DFT results

Formula; Space group; Case; Method; Remark; Result; observed
hafnia; -; sheet; PBE; -; "mean distance to the nearest neighbour 2.104 Å; height between the outermost atoms 1.928 Å; lattice constant a 3.239 Å; mean distance from the O site to its 3 nearest neighbours 2.104 Å"; -
CdPtBr6; R-3m; -; PET-MAD-S 1.6+D3(BJ) (machine-learned potential); without LO-TO splitting; highest zone-center phonon 224 cm-1; -
Ge9Si; I-4m2; -; PET-OMAD-S (machine-learned potential); -; formation energy 0.00 eV/atom; -
CoNi3Si8; Cmmm; -; PBEsol; -; density of states within about 0.4 eV of the Fermi level 0.217 states/eV per atom; -
Fe2OTe; -; sheet; PBEsol; doubtful: the cells may differ in a second way, such as a distortion that only some of them made, so their differences needn't come from the stated change; work function 4.56 eV; -
tetrataenite (NiFe); -; [001] axis strained uniaxially by +1.5%; PBE; -; volume 11.4 Å³/atom; unstrained NiFe (P4/mmm): volume = 11.49 Å³/atom (diffraction)
ordered AlP0.5As0.5; R3m; -; GFN1-xTB (tight binding); -; bulk modulus 68 GPa; -
ordered Sn0.5Ge0.5; Imm2; -; r²SCAN; -; "lattice constant a 4.324 Å; lattice constant b 4.334 Å; lattice constant c 18.47 Å; density 5.509 g/cm³; mean distance to the nearest neighbour 2.616 Å; shortest distance from Ge to its first shell of neighbours 2.545 Å"; -
LiAuIn2Se4; I-4; -; r²SCAN; doubtful: it includes the strain energy of another functional's geometry; formation energy -0.71 eV/atom; -
ordered Cd0.5Zn0.5S; P-4m2; at 4.5 GPa; PBEsol; -; volume 20.7 Å³/atom; -
Ge3Si3N8; Imm2; -; PBE; -; hole mass (harmonic mean over directions) 0.767 m_e; -
TaVCo4; F-43m; [001] axis strained uniaxially by -2.4%; PBEsol; -; "density 11.25 g/cm³; mean distance to the nearest neighbour 2.406 Å; shortest distance from V to its first shell of neighbours 2.651 Å; longest distance from V to its first shell of neighbours 2.820 Å; mean transverse strain 0.803 %"; -